First-principles data

Ag₂HgSiSeS₃ [Cm]; DFT-HSE06; formation energy -0.41 eV/atom
MgCd₄Se₅ [I4̄]; perturbation theory (r²SCAN); electronic permittivity, as AMSET was given it 5.9
Sr₂La₂O₅ [Cmce]; a thermal average over PBEsol's bands (fitted to HSE06's); electrons' conductivity mass on HSE06's bands 1.154 mₑ
β-TaON [P21/c]; r²SCAN+rVV10; density 11.01 g/cm³; energy above competing phases -82 meV/atom; cohesive energy 7.53 eV/atom
Nd3Cu3Sb4 [I-43d]; r²SCAN+rVV10; bulk modulus 82 GPa
InAlN2 [I-42d]; DFT-r2SCAN; volume 12.7 Å³/atom
La2Zr2O7 [Fd-3m]; DFT-r2SCAN; volume 14.4 Å³/atom; vs measured: volume = 14.26 Å³/atom (diffraction)
Cs₂TcF₆ [P3̄m1]; DFT-r2SCAN; bulk modulus 25 GPa